Calculated properties

## In3AlN2As2 (Cm), on the lattice of Ga3AlN2As2
DFT-PBEsol results
N(E) within ~0.2 eV of EF: 0.282 states/eV per atom

## cesium lithium cadmium fluoride Cs2LiCdF6 (I4/mmm, tetragonal)
DFT-HSE06 results
remark: doubtful: it relaxed to a cell whose proportions differ from the given one's by over 8%
N(E) within ~0.2 eV of EF: 0.548 states/eV per atom

## Fe2P (I4/mcm)
r²SCAN+rVV10 results
N(E) within ~0.2 eV of EF: 0.601 states/eV per atom
electron spin polarization in an energy window around EF: -30.89 %
largest on-site spin moment: 1.766 Bohr magnetons
measured: Fe2P (P-62m): ordered moment 1.7 μB (single crystal, for Fe, 77 K, polarized neutron diffraction at liquid-nitrogen temperature)

## intermetallic Cu3AuInSn (P3m1, trigonal)
r²SCAN+SOC results
N(E) within ~0.2 eV of EF: 0.318 states/eV per atom

## tantalum cobalt silicide Ta4CoSi (I422, tetragonal)
DFT-r2SCAN results
N(E) within ~0.2 eV of EF: 0.847 states/eV per atom
directionally averaged bare plasma frequency: 3.122 eV
bare in-plane plasma frequency ωp,ab: 3.078 eV
Drude plasma energy ħω_p along the c axis: 3.209 eV
direction-averaged resistivity scaling figure of merit (ρ0λ): 12.92 10⁻¹⁶ Ω m²
basal-plane ρλ: 12.76 10⁻¹⁶ Ω m²

## Ru3Rh2Pt (P3m1)
mBEEF results
N(E) within ~0.2 eV of EF: 1.033 states/eV per atom

## intermetallic Nb5Pb (Cmmm, orthorhombic)
DFT-HSE06 results
N(E) within ~0.2 eV of EF: 0.623 states/eV per atom
Hill-averaged shear modulus GH: 59.57 GPa
polycrystalline Young's modulus (Hill): 160.1 GPa
Poisson's ratio from the Hill-averaged bulk and shear moduli: 0.344
polycrystalline longitudinal elastic wave velocity vl: 5.013 km s⁻¹
isotropic aggregate VS: 2.444 km s⁻¹

## intermetallic VRhZn (P4/nmm, tetragonal), (001) in-plane biaxial strain of -3%, no out-of-plane cell relaxation
DFT-HSE06 results
remark: doubtful: the average over energy may be far from the value at the Fermi level itself, and can even change the other way
N(E) within ~0.2 eV of EF: 0.301 states/eV per atom

## 3R-NbSe2, +1% isotropic strain within the (0001) plane
GFN1-xTB (tight binding) results
remark: doubtful: it relaxed to a cell whose proportions differ from the given one's by over 8%
N(E) within ~0.2 eV of EF: 1.538 states/eV per atom
mean magnitude of the group velocity on the Fermi surface: 1.150 10⁵ m/s
E_strain: 1.483 meV atom⁻¹
average in-plane normal stress (+ tensile, − compressive): 1.039 GPa

## intermetallic LiCu3 (Pm-3m, cubic)
HSEsol results
N(E) within ~0.2 eV of EF: 0.293 states/eV per atom

## CaNiLiGa (R3m)
DFT-r2SCAN results
N(E) within ~0.2 eV of EF: 0.595 states/eV per atom

## SrPbCu2O2Se2 (P3m1)
r²SCAN+rVV10 results
N(E) within ~0.2 eV of EF: 0.729 states/eV per atom

## PtBiTe (Pmn21), +2.4% uniaxial strain along [001]
MS2 results
N(E) within ~0.2 eV of EF: 0.539 states/eV per atom

## Sr2Ni2Ru2Si3Ge (C2, monoclinic), (001) in-plane biaxial strain of +1.5%, no out-of-plane cell relaxation
DFT-HSE06 results
N(E) within ~0.2 eV of EF: 0.250 states/eV per atom
E_strain: 5.025 meV atom⁻¹
average in-plane normal stress (+ tensile, − compressive): 2.887 GPa

## intermetallic CoAg5 (Cmmm, orthorhombic)
DFT-r2SCAN results
remark: not the ground state
N(E) within ~0.2 eV of EF: 0.295 states/eV per atom
largest on-site spin moment: 2.018 Bohr magnetons

## intermetallic MoPd (Pmma, orthorhombic)
DFT-r2SCAN results
N(E) within ~0.2 eV of EF: 0.764 states/eV per atom
mean magnitude of the group velocity on the Fermi surface: 3.971 10⁵ m/s
directionally averaged bare plasma frequency: 5.421 eV
direction-averaged resistivity scaling figure of merit (ρ0λ): 8.548 10⁻¹⁶ Ω m²

## Y2PdAl6 (P-3m1)
DFT (LDA) results
N(E) within ~0.2 eV of EF: 0.479 states/eV per atom

## intermetallic CoNiCu (P3m1, trigonal)
DFT (LDA) results
N(E) within ~0.2 eV of EF: 1.095 states/eV per atom
mean magnitude of the group velocity on the Fermi surface: 2.928 10⁵ m/s
electron spin polarization in an energy window around EF: -66.79 %
largest on-site spin moment: 1.532 Bohr magnetons

## barium rhodium gallium arsenide BaRh2GaAs (I4mm, tetragonal), (100) in-plane biaxial strain of +1%, no out-of-plane cell relaxation
DFT-PBEsol results
N(E) within ~0.2 eV of EF: 0.304 states/eV per atom
E_strain: 1.997 meV atom⁻¹
average in-plane normal stress (+ tensile, − compressive): 1.552 GPa

## intermetallic RhPt (R-3m, rhombohedral)
DFT-PBEsol results
N(E) within ~0.2 eV of EF: 1.661 states/eV per atom
mean magnitude of the group velocity on the Fermi surface: 4.324 10⁵ m/s
directionally averaged bare plasma frequency: 8.792 eV
bare in-plane plasma frequency ωp,ab: 8.595 eV
Drude plasma energy ħω_p along the c axis: 9.172 eV
direction-averaged resistivity scaling figure of merit (ρ0λ): 3.459 10⁻¹⁶ Ω m²

## intermetallic BaNiGa2 (R-3m, rhombohedral)
DFT-HSE06 results
N(E) within ~0.2 eV of EF: 0.620 states/eV per atom
mean magnitude of the group velocity on the Fermi surface: 5.164 10⁵ m/s

## Ti2CuAl3 (R-3m), +2.25% biaxial strain in the (11-20) plane, other dimensions held
r²SCAN+D3(BJ) results
N(E) within ~0.2 eV of EF: 0.456 states/eV per atom
electron spin polarization in an energy window around EF: -42.48 %
largest on-site spin moment: 0.829 Bohr magnetons
E_strain: 14.88 meV atom⁻¹
average in-plane normal stress (+ tensile, − compressive): 6.790 GPa

## intermetallic SrAg5 (F-43m, cubic)
DFT (LDA) results
N(E) within ~0.2 eV of EF: 0.500 states/eV per atom

## intermetallic YPdZn (Cmcm, orthorhombic)
DFT-HSE06 results
N(E) within ~0.2 eV of EF: 0.445 states/eV per atom